Simulation summary

crystal & symmetry & case & functional & remark & computed energy band gap [eV] & lab value \\
\hline
B5N4Sb & Imm2 & lattice parameters set to B5N4As values & hybrid DFT (HSE06) & - & 0.00 & - \\
TaWGeSi3 & P4mm & +1.6% biaxial strain in the (100) plane, other dimensions held & hybrid DFT (HSE06) & - & 0.00 & - \\
Ag2TeBr6 & R-3 & - & TM & - & 2.00 & - \\
Ti2Zn & P-62m & - & optPBE-vdW & - & 0.00 & - \\
NaLiSrSe2 & P3m1 & - & SCAN+rVV10 & - & 3.39 & - \\
LiRh2Al & Fm-3m & - & PBEsol+SOC & - & 0.00 & - \\
IrPb2 & Fm-3m & - & DFT (r2SCAN) & - & 0.00 & - \\
Cd2Zn3SSe4 & R3m & -4.5% isotropic strain within the (11-20) plane & HISS & - & 2.30 & - \\
Rh3Al5 & P4mm & - & WC & - & 0.00 & - \\
CaLiScIn & F-43m & - & DFT (LDA) & - & 0.00 & - \\
stannite copper cadmium tin selenide & - & -2.4% isotropic strain within the (100) plane & hybrid DFT (HSE06) & - & 0.68 & unstrained Cu2CdSnSe4 (tetragonal, I-42m): band gap = 0.96 eV \\
Hg2Te2Se3S & Cm & - & CAM-B3LYP+SOC & - & 3.38 & - \\
actinium oxide (Ac2O3) & P-3m1 & at 12 gigapascals & DD-r2SCANH & - & 6.03 & - \\
IrAgCuGa & F-43m & - & hybrid DFT (HSE06) & - & 0.00 & - \\
NiTi & P21/m & +1.2% shear strain between [100] and [010] & hybrid DFT (HSE06) & - & 0.00 & unstrained NiTi (martensite, P21/m): band gap = 0 eV (metallic, no gap) \\
3R-molybdenum diselenide & R3m & uniaxially strained by +1.5% along [1-100] & DD-RSH-CAM & - & 1.42 & MoSe2 (R3m): optical gap = 1.54 eV (nanostructure, 1 layer, photoluminescence) \\
WMoPt4 & P4/mmm & uniaxially strained by +2.4% along [001] & DFT (LDA) & - & 0.00 & - \\
CuAu-ordered copper indium sulfide & P-4m2 & -1% isotropic strain within the (001) plane & hybrid DFT (HSE06) & - & 1.23 & unstrained CuInS2 (chalcopyrite, I-42d): band gap = 1.5 eV \\
SrLu2S2H4 & I4/mmm & uniaxially strained by +1% along [100] & r2SCAN+D3(BJ) & - & 0.63 & - \\
Ga3AlAs3Bi & R3m & - & HISS+SOC & - & 0.00 & - \\
TiCu2 & P6/mmm & lattice parameters set to TiAg2 values & DFT-PBEsol & - & 0.00 & - \\
MnCo4Al2In & Pmmm & - & hybrid DFT (HSE06) & - & 0.00 & - \\
Li2CdSiSe4 & I-42m & - & hybrid DFT (HSE06) & - & 2.82 & - \\
SnSb2Te4 & R-3m & -2.4% isotropic strain within the (0001) plane & DFT (LDA) & - & 0.24 & - \\
chalcostibite copper antimony disulfide & Pnma & (001)-plane biaxial strain: -2.4%, cell clamped out of plane & hybrid DFT (HSE06) & - & 1.79 & CuSbS2 (Pnma): optical gap = 1.5 eV (surface oxidised to antimony oxide, optical measurements) \\
PtCu2Al & P2/m & - & r2SCAN-L & - & 0.00 & - \\
TiRhCuSi2 & I-4m2 & lattice parameters set to ZrRhCuSi2 values & BEEF-vdW & - & 0.00 & - \\
Ta3NbN4 & Pmm2 & - & LDA (VWN) & - & 0.00 & - \\
SnGe3Si6 & Imm2 & - & GFN1-xTB (tight binding) & doubtful: the gap is so narrow that the bands may be crossed or inverted & 0.14 & - \\
Al3PAs2 & P6_3mc & uniaxially strained by -2% along [1-100] & sX-LDA & - & 1.69 & - \\
Mg2Zn3S5 & R3m & - & M08-SO & - & 5.37 & - \\
Ta3P5 & Cmcm & -1.5% isotropic strain within the (010) plane & hybrid DFT (HSE06) & - & 0.00 & - \\